Calculated properties

We ran PBE+D3(BJ) on a two-dimensional (2D) nanosheet of hexagonal ordered GaTe$_{0.5}$Se$_{0.5}$ (space group P6$_3$mc) (3 layers) (remark: doubtful) and found that its CBM depth below vacuum is 3.86 eV.
When a two-dimensional (2D) nanosheet of molysite (ferric chloride) (1 layer) is calculated with r2SCAN+rVV10 (remark: not the ground state), the CBM depth below vacuum is 6.55 eV.
When the (110) zinc-blende Si$_{0.5}$Ge$_{0.5}$ surface (5.9 Å film, hydrogen-capped) is calculated with optB88-vdW, the CBM depth below vacuum is 3.16 eV.
We ran DFT (PBE) on the (110) thortveitite-type cadmium pyrovanadate surface (5.5 Å film) and found that its CBM depth below vacuum is 4.72 eV.
We ran HSE06@PBE on the (11-20) surface of CdZnTe2 (space group P3m1) (4.5 Å film) and found that its CBM depth below vacuum is 3.00 eV.
When the (0001) hexagonal gadolinium oxide surface (5.8 Å film) is calculated with r2SCAN meta-GGA, the CBM depth below vacuum is 2.33 eV. Experimentally, Gd2O3 (Ia-3) has an electron affinity of 2.5 eV.
When the (110) rock-salt strontium telluride surface (space group Fm$\bar{3}$m) (11.9 Å film) is calculated with PBE0@PBE, the CBM depth below vacuum is 2.00 eV. Experimentally, SrTe (Fm-3m) has an electron affinity of 2.4 eV (temperature dependence of conductivity and thermionic emission).
We ran DFT-LDA on the (11$\bar{2}$0) w-boron nitride surface (7.7 Å film) and found that its CBM depth below vacuum is 3.03 eV. Experimentally, BN (cubic, F-43m) has an electron affinity of -0.3 eV.
We ran DFT (PBE) on the (11$\bar{2}$0) LiNbO3-type lithium tantalate surface (7.8 Å film) and found that its CBM depth below vacuum is 3.91 eV.
When the (001) cubic tin disulfide surface (space group Fd$\bar{3}$m) (5.3 Å film) is calculated with r2SCAN meta-GGA, the CBM depth below vacuum is 4.54 eV. In the lab, SnS2 (2H polytype, hexagonal layered, P-3m1) shows an electron affinity of 4.16 eV (single crystal, (001) face, 300 K, IPES and XPS secondary electron cut-off).
When the (10$\bar{1}$0) 2H-gallium phosphide surface (6.6 Å film) is calculated with DFT (PBE), the CBM depth below vacuum is 3.82 eV. Measurements on GaP (cubic, F-43m) find an electron affinity of 4 eV.
When the (100) tetragonal Ga$_3$AsSb$_2$ surface (space group I$\bar{4}$m2) (6.3 Å film) is calculated with HSE06 hybrid DFT, the CBM depth below vacuum is 4.50 eV.